Ti2Ni2In (P42/mnm): theory against experiment

Lattice constant a. In the lab it is 6.943 Å (powder, X-ray diffraction). Calculations give 6.843 Å with GGA-PBEsol and 6.932 Å with GGA-PBE.

Lattice constant c. Experiment gives 6.232 Å (powder, X-ray diffraction). Calculations give 6.175 Å with GGA-PBEsol and 6.245 Å with GGA-PBE.